Formula; Symmetry; System; Theory; Result; experimental value
Au3Cu3Ni2; P2/m; -; MACE-MPA-0 (machine-learned potential); enthalpy of formation 0.07 eV atom⁻¹; -
BaGe4O9; P321; under biaxial strain of -0.8% in the (11-20) plane; r²SCAN+rVV10; volume per atom 13.0 Å³ per atom; unstrained BaGe4O9 (P3): volume = 13.17 Å³/atom (diffraction)